Within TPSS, theta-alumina(100) (t_film = 17.4 Å) (remark: doubtful: it includes the strain energy of another functional's geometry) is found to have a surface energy of 0.7 J/m2. As measured, Al2O3 (phase not stated) has a mean surface energy of 0.9 J/m².
Hg-site In (InHg) (next to 1 S and 3 Te) in Hg2STe [R3m] (substituted fraction x = 1/14) was studied in DFT (LDA), where its density of states within about 0.4 eV of the Fermi level equals 0.099 states/eV per atom.
Ga-site Fe (FeGa) (site 2 of 2) in InGa2Al2As5 [Imm2] (substituted fraction x = 1/6) was studied in DFT-PBE (remark: doubtful: the moment doesn't fit the electron count, so bands are partly filled on this k-mesh), where its net spin moment of the cell equals 4.791 μB and its largest spin moment on one atom equals 3.307 μB.
The (001) surface of rock-salt MgSe [Fm-3m] (5.4 Å film) was studied in DFT-PBEsol, where its surface energy equals 0.3 J/m2.
CeIr2Si2(100) [I4/mmm] (t_film = 4.1 Å) was studied in DFT-PBEsol, where its mean distance to the nearest neighbour equals 2.422 Å, its distance between the film's outermost nuclei equals 2.521 Å and its shortest distance between two atoms equals 2.319 Å.
Within PET-OMat-S (machine-learned potential), TaNb4N5 [Amm2] is found to have a formation energy of -1.2 eV/atom.
Within SevenNet-0+D3(BJ) (machine-learned potential), Al-site Sn (SnAl) (5-fold site) in andalusite (Al2SiO5) (substituted fraction x = 1/8) is found to have a substitution energy of 5.8 eV.
Hf2Ga [I4/mcm] was studied in TPSS (remark: doubtful: it includes the strain energy of another functional's geometry), where its formation energy equals -0.5 eV/atom.
The (11-20) surface of WMoN2 [P3m1] (8.7 Å film) was studied in PW91 (remark: doubtful: it includes the strain energy of another functional's geometry), where its surface energy equals 1.2 J/m2.
spinel GeFe2O4 was studied in DFT-PBE, where its density of states within about 0.4 eV of the Fermi level equals 0.484 states/eV per atom, its spin polarisation near the Fermi level equals -98.62 % and its largest spin moment on one atom equals 3.412 μB. Experiment gives GeFe2O4 (Fd-3m) an ordered moment of 4.05 μB (for Fe, 1.8 K, neutron powder diffraction).
Within DFT-r2SCAN, PdCoNi5AgIn4 [Pmm2] is found to have a calculated band gap of 0.0 eV.
Within revTPSS, a neutral Y-on-La antisite in LaYAl2O6 [R32] (40-atom cell) is found to have a calculated widest gap near the Fermi level of 4.823 eV and a calculated gap between filled and empty levels of 4.823 eV.
O-site N (NO) (next to 2 Sn) in Ba2SnTiO6 [P4mm] (substituted fraction x = 1/24) was studied in DFT-PBE (remark: doubtful), where its largest spin moment on one atom equals 0.483 μB.
CoAgAl4(11-20) [R-3m] (t_film = 6.2 Å) was studied in AM05 (remark: doubtful: it includes the strain energy of another functional's geometry), where its surface energy equals 1.4 J/m2.
The (11-20) surface of HfGa [P-6m2] (6.2 Å film) was studied in DFT-r2SCAN, where its density of states within about 0.2 eV of the Fermi level equals 0.589 states/eV per atom.
VCo2NiSi2 [Pmn21] was studied in DFT-PBE, where its calculated band gap equals 0.0 eV.
Within DFT (LDA), B1 cadmium oxide is found to have a bulk modulus of 165 GPa. Experiment gives it a bulk modulus of 140 GPa.
B2NP [R3m] was studied in GFN1-xTB (tight binding), where its calculated widest gap near the Fermi level equals 1.303 eV and its calculated gap between filled and empty levels equals 1.303 eV.
SnSi4C3Ge2 [Cm] was studied in WC, where its density of states within about 0.4 eV of the Fermi level equals 0.124 states/eV per atom.
Within MACE-MPA-0 (machine-learned potential), Nb2W3 [Fmmm] is found to have a shear modulus (Hill average) of 104.1 GPa, a Young's modulus (Hill average) of 279.4 GPa, a Poisson's ratio (Hill average) of 0.342, a longitudinal speed of sound in a polycrystal of 5.455 km/s, a transverse speed of sound in a polycrystal of 2.676 km/s and an elastic Debye temperature of 349.1 K.
Within DFT-r2SCAN, MgCd2ZnS4 [Pm] is found to have a lattice constant a of 6.598 Å, a lattice constant b of 4.025 Å, a lattice constant c of 6.991 Å and a β of the conventional cell of 90.05 °.
Within DFT-PBEsol, SrRu2As2 [I4/mmm] is found to have a volume of 19 Å³/atom.
Within PBE0@PBE, cesium tin(IV) iodide(111) [Fm-3m] (t_film = 13.9 Å) is found to have a calculated smallest direct gap of 1.935 eV.
Zr2Sc4VTe2 [Amm2] was studied in DFT-PBE, where its density of states within about 0.4 eV of the Fermi level equals 0.847 states/eV per atom.
Al-site Cd (CdAl) (site 1 of 2) in InGaAl2O6 [R3] (substituted fraction x = 1/8) was studied in PBE+D3, where its net spin moment of the cell equals 1 μB and its largest spin moment on one atom equals 0.133 μB.
Li4Br3Cl [Pm-3m] was studied in PET-OMat-S+D3(BJ) (machine-learned potential), where its energy of mixing from LiCl and LiBr in the Fm-3m structure equals 11.32 meV/atom.
Cs3HF2(001) [Immm] (t_film = 6.4 Å) was studied in PBEsol+D3(BJ), where its calculated smallest direct gap equals 3.078 eV.
Within DFT-HSE06, Mg2SnSiN4(100) [I-4] (t_film = 4.7 Å) is found to have a calculated smallest direct gap of 1.946 eV.
ZrGe2Si3N8 [Pm] was studied in DFT-PBEsol, where its hole mass (harmonic mean over directions) equals 1.275 m_e, its highest zone-centre vibration of the computed cell equals 1034 cm⁻¹ and its energy of mixing from Ge3Si3N8 and Zr3Si3N8 in the Pm structure equals 26.58 meV/atom.
Within GFN1-xTB (tight binding), Ge-site Bi (BiGe) (site 3 of 6) in SnGe6Si3 [R3m] (substituted fraction x = 1/18) is found to have a density of states within about 0.4 eV of the Fermi level of 0.169 states/eV per atom.
CoFe(10-10) [R-3m] (t_film = 5.7 Å) was studied in DFT-PBEsol, where its work function equals 4.6 eV.
SnGe2C3(010) [Imm2] (H-capped slab of thickness 5.0 Å) was studied in DFT-PBE, where its ionization potential equals 4.4 eV.